First-principles data

formula & space group & experimental value & functional & remark & result \\
\hline
MgHfAu2Si2 & P-6m2 & - & MACE-MPA-0 (machine-learned potential) & without LO-TO splitting & highest-frequency Γ mode without LO–TO splitting 288 1/cm \\
Pb$_4$SnTe$_5$ & R-3m & Pb0.8Sn0.2Te (alloy, Fm-3m): thermal conductivity 0.92 W/(m K) (295 K, less the electrons' part) & DFT (r2SCAN) & - & directionally averaged lattice thermal conductivity κ$_L$ at 300 K 0.795 W m⁻¹ K⁻¹; 300 K lattice thermal conductivity (LTC) transverse to the c axis 0.787 W m⁻¹ K⁻¹; c-axis lattice thermal conductivity at 300 K 0.810 W m⁻¹ K⁻¹; Tr(κ$_L$)/3 at 300 K with zero isotopic mass variance 0.796 W m⁻¹ K⁻¹ \\